At the r2SCAN level, RuFeTe4 in P2/m, #10 shows a lattice constant a of 5.299 Å, a lattice constant b of 3.960 Å and a lattice constant c of 6.347 Å.
In the lab, AlB2 (P6/mmm) shows a = 3.01, c = 3.26 Å (AlB2 type) and a density of 3.19 g/cm³ (298 K). At the r2SCAN level, AlB2 in P6/mmm, #191 shows a lattice constant a of 2.994 Å, a lattice constant c of 3.267 Å, a density of 3.181 g/cm³, a mean distance to the nearest neighbour of 1.945 Å and a shortest distance between two atoms of 1.729 Å.
According to r2SCAN, Pd2AgSn4 in R-3m, #166 has a lattice constant a of 4.390 Å and a lattice constant c of 27.78 Å.
According to r2SCAN, Pb3Sn3SeTe5 in P2/m, #10 has a lattice constant a of 7.840 Å, a lattice constant b of 4.520 Å and a lattice constant c of 11.08 Å.
According to r2SCAN, the Ge(Al) defect in AgAlS2 in P3m1, #156 (x_Ge = 5.56%) has a lattice constant a of 3.527 Å, a lattice constant c of 6.846 Å, a mean distance from the doped site to its 6 nearest neighbours of 2.507 Å and a change in volume per atom of 0.460 %.
According to r2SCAN, HfRhAl in Pnma, #62 has a lattice constant a of 6.317 Å, a lattice constant b of 4.285 Å and a lattice constant c of 7.465 Å.
According to r2SCAN, Re substituting for Ir in Mo3Ir in Pm-3n (1 in 8) has a lattice constant a of 4.976 Å, a mean distance from the doped site to its 12 nearest neighbours of 2.774 Å and a change in volume per atom of 0.167 %.
Experimentally, WO3 (P6/mmm) has a = 7.298, c = 3.899 Å (powder, diffraction). Experimentally, WO3 (monoclinic, P21/c) has a density of 7.2 g/cm³. According to r2SCAN, h-WO3 in P6/mmm, #191 has a lattice constant a of 7.404 Å, a lattice constant c of 3.808 Å, a density of 6.388 g/cm³, a mean distance to the nearest neighbour of 1.906 Å and a mean distance from O to its 2 nearest neighbours of 1.906 Å.
According to r2SCAN, the Au(Zn) defect (site 3 of 3) in Sr4PdZn3 in Pmm2, #25 (substituted fraction x = 1/12) has a lattice constant a of 4.533 Å, a lattice constant b of 4.549 Å, a lattice constant c of 11.70 Å, a mean distance from the doped site to its 2 nearest neighbours of 2.708 Å and a change in volume per atom of -0.483 %.
At the r2SCAN level, Nb3Mo5CN7 in Pm shows a lattice constant a of 4.993 Å, a lattice constant b of 2.891 Å and a lattice constant c of 11.47 Å.
At the r2SCAN level, the Sn(Al) defect in Mg3ZnAl3 in P6_3/m, #176 (substituted fraction x = 1/12) shows a lattice constant a of 7.990 Å, a lattice constant c of 4.713 Å, a mean distance from the doped site to its 12 nearest neighbours of 3.014 Å and a change in volume per atom of 1.967 %.
According to r2SCAN, Mn3Fe3Ge2 in P-6m2, #187 has a lattice constant a of 5.332 Å and a lattice constant c of 4.265 Å.
At the r2SCAN level, Zr3V2C5 in C2/m, #12 shows a lattice constant a of 10.56 Å, a lattice constant b of 3.193 Å and a lattice constant c of 7.755 Å.
At the r2SCAN level, Ag2HgGeSTe3 in Cm, #8 shows a lattice constant a of 8.903 Å, a lattice constant b of 8.816 Å and a lattice constant c of 7.468 Å.
According to r2SCAN, Hf3Ni2Si4 in C2/m has a lattice constant a of 9.557 Å, a lattice constant b of 3.907 Å, a lattice constant c of 7.591 Å, a density of 9.484 g/cm³, a mean distance to the nearest neighbour of 2.386 Å and a β of the conventional cell of 109.0 °.
At the r2SCAN level, the Li(Hg) defect in stannite Cu2HgSnTe4 (substituted fraction x = 1/5) shows a lattice constant a of 6.233 Å, a lattice constant c of 12.34 Å, a mean distance from the doped site to its 4 nearest neighbours of 2.745 Å and a change in volume per atom of -1.204 %.
According to r2SCAN, the Pb(Cu) defect (site 2 of 3) in Cu2GaAlO4 in Imm2, #44 (substituted fraction x = 1/8) has a lattice constant a of 2.907 Å, a lattice constant b of 23.37 Å, a lattice constant c of 5.048 Å, a mean distance from the doped site to its 2 nearest neighbours of 2.225 Å and a change in volume per atom of 3.062 %.
According to r2SCAN, BaLaRu2Ge2 in P4mm, #99 has a lattice constant a of 4.350 Å and a lattice constant c of 7.886 Å.
When SiO2 (P3221) is measured, a = 4.914, c = 5.405 Å (α-quartz) and the density is 2.65 g/cm³ (α-quartz (low quartz)). According to r2SCAN, low quartz (SiO2) has a lattice constant a of 4.925 Å, a lattice constant c of 5.423 Å, a density of 2.627 g/cm³, a mean distance to the nearest neighbour of 1.612 Å and a shortest distance between two atoms of 1.612 Å.
According to r2SCAN, the Pb(As) defect in Pd3As in P1, #1 (substituted fraction x = 1/8) has a lattice constant a of 4.873 Å, a lattice constant b of 7.515 Å, a lattice constant c of 7.676 Å, a mean distance from the doped site to its 9 nearest neighbours of 2.738 Å and a change in volume per atom of 2.214 %.
At the r2SCAN level, the Ge(Sn) defect in L12 Ni3Sn in Pm-3m, #221 (substituted fraction x = 1/8) shows a lattice constant a of 3.674 Å, a mean distance from the doped site to its 12 nearest neighbours of 2.540 Å and a change in volume per atom of -1.490 %.
According to r2SCAN, SrMg11Pt in C2/m has a lattice constant a of 5.722 Å, a lattice constant b of 14.38 Å and a lattice constant c of 7.767 Å.
According to r2SCAN, titanium-site vanadium in CaPd3Ti4O12 in Im-3, #204 (substituted fraction x = 1/8) has a lattice constant a of 7.492 Å, a mean distance from the doped site to its 6 nearest neighbours of 1.944 Å and a change in volume per atom of -0.485 %.
At the r2SCAN level, Sr substituting for Ba in Ba3Cr2S6 in R-3c (1 in 12) (remark: not the ground state) shows a lattice constant a of 11.86 Å, a lattice constant c of 12.88 Å, a mean distance from the doped site to its 8 nearest neighbours of 3.162 Å and a change in volume per atom of -0.756 %.
According to r2SCAN, Ga4Al4AsSb7 in P1, #1 has a lattice constant a of 4.318 Å, a lattice constant b of 7.458 Å and a lattice constant c of 14.93 Å.
According to r2SCAN, Y5PtS4 in I4/mmm has a lattice constant a of 3.939 Å, a lattice constant c of 28.35 Å, a density of 5.795 g/cm³, a mean distance to the nearest neighbour of 2.780 Å and a shortest distance between two atoms of 2.774 Å.
At the r²SCAN+D3(BJ) level, Hg6S5Te in C2, #5 shows a lattice constant a of 7.486 Å and a lattice constant c of 19.30 Å.
At the r2SCAN level, Pb substituting for Lu in M-type LuTaO4 in C2/c (1 in 4) shows a lattice constant a of 6.968 Å, a lattice constant b of 10.97 Å, a lattice constant c of 5.053 Å, a mean distance from the doped site to its 8 nearest neighbours of 2.420 Å and a change in volume per atom of 2.438 %.
At the PBEsol level, the S(O) defect (5-fold site) in LaFeO3 in Pnma, #62 (substituted fraction x = 1/24) shows a lattice constant a of 5.428 Å, a lattice constant b of 7.802 Å, a lattice constant c of 5.462 Å, a mean distance from the doped site to its 2 nearest neighbours of 2.160 Å and a change in volume per atom of 4.008 %.
At the r2SCAN level, In2GeSTe2 in P3m1, #156 shows a lattice constant a of 4.160 Å and a lattice constant c of 10.93 Å.
At the r2SCAN level, RaGa2SiSe6 in P1 shows a lattice constant a of 6.532 Å, a lattice constant b of 6.608 Å and a lattice constant c of 6.747 Å.
According to r2SCAN, TiAl8 in I4/mmm, #139 has a lattice constant a of 8.579 Å, a lattice constant c of 3.894 Å, a density of 3.056 g/cm³, a mean distance to the nearest neighbour of 2.790 Å and a shortest distance between two atoms of 2.785 Å.